Computed values

At the GGA-PBEsol level, europium telluride (Fm$\bar{3}$m) shows a calculated band gap E$_{g}$ of 0.0 eV. Experimentally, EuTe (Fm-3m) has a band gap of 2.0 eV.
At the r²SCAN level, a (0001) slab of TaCo$_{3}$ (thickness ~10 Å, Ag replacing the outermost Co atoms) shows a calculated band gap E$_{g}$ of 0.0 eV.
At the PBE+D3(BJ) level, the (11$\bar{2}$0) surface of Ga$_{2}$Al$_{2}$C$_{3}$ (R$\bar{3}$m) (thickness t = 6.7 Å) shows a calculated band gap E$_{g}$ of 1.2 eV.
According to PBEsol+SOC, the (11-20) surface of NbP (P-6m2) (4.9 Å film) has a calculated band gap E$_{g}$ of 0.0 eV. Experiment gives bulk NbP (non-centrosymmetric tetragonal, I41md) a band gap of 0 eV (metallic, no gap).
At the HSE06@PBE level, the (10$\bar{1}$0) surface of lutetium fluoride (P$\bar{3}$m1) (thickness t = 9.9 Å) shows a calculated band gap E$_{g}$ of 9.5 eV.
According to HSE, the (1 0 0) surface of SrCaTi$_{2}$O$_{6}$ (I$\bar{4}$2m) (thickness t = 10.8 Å) has a calculated band gap E$_{g}$ of 4.2 eV.
According to RPBE, the (1 1 1) surface of fcc copper (thickness t = 16.8 Å) has a calculated band gap E$_{g}$ of 0.0 eV. Measurements on bulk Cu (Fm-3m) find a band gap of 0 eV (a metal, no gap).
At the GGA-PBEsol level, the (11$\bar{2}$0) surface of AlGaMgO$_{4}$ (R3m) (thickness t = 4.7 Å) shows a calculated band gap E$_{g}$ of 2.8 eV.
According to r²SCAN, the (010) surface of Ge2BiSbTe5 (Cm) (9.2 Å film) has a calculated band gap E$_{g}$ of 0.0 eV.
According to HSE, GeSb$_{2}$Se$_{4}$ (R3m) has a calculated band gap E$_{g}$ of 0.5 eV.
At the r²SCAN level, the (1 1 0) surface of ZrTi$_{3}$VN$_{5}$ (I4mm) (thickness t = 6.5 Å) shows a calculated band gap E$_{g}$ of 0.0 eV.
At the WC level, a (010) slab of TiRe (roughly 9 Å in thickness, a {110} face of the cubic parent, outermost titanium substituted with hafnium) shows a calculated band gap E$_{g}$ of 0.0 eV.